Calculated properties

Q: What does N12-SX give for Mo3SSe4Te in Cm?
A: The computed band gap is 0.68 eV.

Task: estimate the GW (G₀W₀@r2SCAN) result for Rb2CsKAg4S4 in C2/m (+1% biaxial strain in the (100) plane).
Answer: computed band gap 1.29 eV

Q: What does WC give for Hf2O8SiTi in I-4m2?
A: The computed band gap is 3.70 eV.

Task: estimate the r2SCAN0 result for ZnS in P63mc (at 10 GPa).
Answer: computed band gap 4.92 eV
Experimentally, ZnS (sphalerite, F-43m) at ambient pressure has a band gap of 3.6 eV.

Task: estimate the DSH result for Mg3ZnO2S2 in C2.
Answer: computed band gap 4.42 eV

Task: estimate the HSE result for HfMo2N2 in Immm (at the lattice parameters of HfTi2N2).
Answer: computed band gap 0.00 eV

Q: What does rev-vdW-DF2 give for Mo3S4SeTe in Cm (at 4 GPa)?
A: The computed band gap is 0.57 eV.

Q: What does B3LYP give for AlIn4P5 in Imm2 (at the lattice parameters of In4AlAs5)?
A: The computed band gap is 1.31 eV.
In experiments on Al0.2In0.8P (P63mc), the band gap is 1.8 eV (nanostructure, 300 K, broad cathodoluminescence peak assigned to the shell).

Task: estimate the DD-RSH-CAM result for SrRhO6I in P312.
Answer: computed band gap 5.25 eV

Q: What does GGA-PBEsol give for AgAlS2 in P3m1 (biaxially strained by -2.4% in the (11-20) plane, cell otherwise fixed)?
A: The computed band gap is 1.64 eV.
When unstrained AgAlS2 (chalcopyrite, I-42d) is measured, the band gap is 3.13 eV.

Q: What does PBEsol+SOC give for AlCu2Ti in Fm-3m?
A: The computed band gap is 0.00 eV.

Task: estimate the LDA result for C4La4OS3 in Cm.
Answer: computed band gap 1.85 eV

Task: estimate the HSE result for Ag2ZnSiS4 in I-42m.
Answer: computed band gap 2.35 eV
In the lab, Ag2ZnSiS4 (Pc) shows an optical gap of 3.28 eV (at an unstated temperature, by diffuse reflectance spectroscopy).

Q: What does BLYP give for AuInSc2 in P4/mmm (pressure: 1 GPa)?
A: The computed band gap is 0.00 eV.

Task: estimate the r2SCAN+SOC result for AgPdPt3Sr in R3m.
Answer: computed band gap 0.00 eV

Q: What does LDA give for CuPd2Sn in P4/mmm?
A: The computed band gap is 0.00 eV.